Calculated properties

According to DFT (PBEsol), VMoIr6 (space group Fm-3m) has a theoretical band gap of 0.00 eV. At the HISS level, PtHf3Se8 (space group P-3m1, No. 164) shows a theoretical band gap of 1.04 eV. At the r2SCAN+D3(BJ)-ATM level, GeAsSe (space group Pnna, No. 52) (-3% biaxial strain in the (001) plane) shows a theoretical band gap of 2.09 eV. According to WC, RuMoP (space group P-62m, No. 189) has a theoretical band gap of 0.00 eV. Measurements on RuMoP (Pnma) find a band gap of 0 eV (a metal, no gap). According to hybrid DFT (HSE06), ZnCuAgGeS4 (space group I-4, No. 82) has a theoretical band gap of 1.61 eV. At the WC level, RuY2Si (space group P4/mmm, No. 123) (on the lattice of Y2RuAl) shows a theoretical band gap of 0.00 eV. At the B3PW91 level, CuCrO2 (cuprous chromite) (space group Cmcm, No. 63) (+1.5% uniaxial strain along [100]) shows a theoretical band gap of 3.51 eV. When unstrained CuCrO2 (R-3m) is measured, the band gap is 3.2 eV. At the rSCAN level, MoTa2Ti (space group F-43m, No. 216) (on the lattice of TiV2Mo) shows a theoretical band gap of 0.00 eV. At the r2SCAN+D3(BJ) level, Hf3Se2S3Te (space group P1) shows a theoretical band gap of 0.81 eV. At the hybrid DFT (HSE06) level, CuHfSi2 (space group P4/nmm, No. 129) (+1.2% biaxial strain in the (001) plane) shows a theoretical band gap of 0.00 eV. According to SCAN+rVV10, TiV2WN4 (space group P3m1) (on the lattice of TiTa2WN4) has a theoretical band gap of 0.00 eV. According to DFT (r2SCAN), Ta4NiIr7 (space group C2/m) has a theoretical band gap of 0.00 eV. At the hybrid DFT (HSE06) level, LaIrSi (space group P4/nmm) shows a theoretical band gap of 0.44 eV. Experiment gives LaIrSi (LaIrSi (ZrOS) type, P213) a band gap of 0 eV (a metal, no gap). At the GFN1-xTB (tight binding) level, Ge4Si3C (space group Pm, No. 6) (-3.6% biaxial strain in the (100) plane) (remark: doubtful: it relaxed to a cell whose proportions differ from the given one's by over 8%) shows a theoretical band gap of 0.00 eV. According to hybrid DFT (HSE06), BaNaOH (space group P4/nmm, No. 129) has a theoretical band gap of 3.23 eV. At the HISS level, NbAu (space group Cmme) shows a theoretical band gap of 0.00 eV. At the SCAN+rVV10 level, Mg2TiO4 (magnesium orthotitanate) (space group Pbam, No. 55) shows a theoretical band gap of 3.03 eV. According to LAK, rhombohedral barium bismuthate (space group R-3, No. 148) (+2.25% shear strain between [1-100] and [0001]) (remark: doubtful: the cells may differ in a second way, such as a distortion that only some of them made, so their differences needn't come from the stated change) has a theoretical band gap of 0.44 eV. At the PBE0 level, AlSc2N3 (space group I4/mmm, No. 139) (+2% biaxial strain in the (001) plane) shows a theoretical band gap of 2.04 eV. According to DFT (PBEsol), KBiTe2 (space group R3m) (at 3 GPa) has a theoretical band gap of 1.09 eV. At the GLLB-SC level, GeBi4Te7 (space group P-3m1, No. 164) (-0.8% uniaxial strain along [11-20]) shows a theoretical band gap of 1.06 eV. When unstrained GeBi4Te7 (P-3m1) is measured, the band gap is 0.21 eV (powder, temperature dependence of resistivity in the intrinsic region). According to optB88-vdW, Zn2Sr3Ba (space group P4mm, No. 99) has a theoretical band gap of 0.00 eV. According to DFT (PBEsol), AlB2P2As (space group Imm2, No. 44) (at 5 GPa) has a theoretical band gap of 0.00 eV. At the r2SCAN+rVV10 level, Pb2Br2ICl (space group Pm, No. 6) shows a theoretical band gap of 2.77 eV. At the B1WC level, Na3IF2 (space group P-3m1, No. 164) shows a theoretical band gap of 2.20 eV. According to hybrid DFT (HSE06), rhombohedral KNbO3 (space group R3m) (-1.5% uniaxial strain along [1-100]) has a theoretical band gap of 3.45 eV. At the WC level, Co2V2SiGe (space group P-4m2, No. 115) shows a theoretical band gap of 0.57 eV. According to DFT (LDA), KInP2S6 (space group Imm2) has a theoretical band gap of 0.95 eV. According to HSE06+D3(BJ), Zr2TeSe3Cl4 (space group Cm) has a theoretical band gap of 1.56 eV. According to HSE12, Y4C2SSe (space group P-6m2) (remark: doubtful) has a theoretical band gap of 0.79 eV. According to hybrid DFT (HSE06), TiMo2Si3 (space group Amm2, No. 38) (+1.5% uniaxial strain along [010], other dimensions held) has a theoretical band gap of 0.00 eV. According to DFT (PBEsol), Mo2YLaN6 (space group Pm, No. 6) (-2.4% uniaxial strain along [001]) has a theoretical band gap of 1.23 eV.